{"formula": "Ru₅Si₃", "sg": "P6₃/mcm, no. 193", "case": "neutral H at an interstitial site, periodic cell with 32 atoms", "xc": "r2SCAN meta-GGA", "maximum change in position of a host atom [Å]": 0.023}
{"formula": "CuC₃NH₄I", "sg": "P-1, no. 2", "case": "2D sheet, 1L", "xc": "HSE06+D3", "calculated Eg [eV]": 2.0}
{"formula": "A15 Mo₃Ge", "case": "In at the Mo position, sublattice concentration 1/24", "xc": "SG4", "remark": "doubtful: it includes the strain energy of another functional's geometry", "energy of substitution [eV]": 2.8}
{"formula": "ordered Cs₂.₅K₀.₅Bi", "sg": "P-6m2, no. 187", "case": "neutral K antisite on the Cs site (next to 3 Bi and 6 Cs), periodic cell with 32 atoms", "xc": "DFT-LDA", "calculated energy of the lowest unoccupied state relative to the highest occupied state [eV]": 0.042}
{"formula": "Ga₃Al₄PAs₆", "sg": "Cm, no. 8", "case": "Ge at the Ga position (next to 2 As and 2 P), sublattice concentration 1/6", "xc": "DFT-LDA", "remark": "doubtful: it includes the strain energy of another functional's geometry", "energy of substitution [eV]": 1.3}
{"formula": "ScAuAl", "sg": "P-62c, no. 190", "xc": "optB88-vdW", "DOS within ~0.4 eV of EF [states/eV per atom]": 0.453}
{"formula": "RbEuAsS₃", "sg": "P2₁/c, no. 14", "xc": "HISS", "calculated largest energy gap near the Fermi level [eV]": 3.006, "calculated energy of the lowest unoccupied state relative to the highest occupied state [eV]": 3.006, "maximum site-projected spin moment [Bohr magnetons]": 6.943, "measured": "band gap = 2.0 eV"}
{"formula": "TiRh₅(100)", "sg": "Cmmm, no. 65", "case": "film 5.7 angstroms in thickness", "xc": "r2SCAN+D3(BJ)", "surface energy σ [J m⁻²]": 3.2}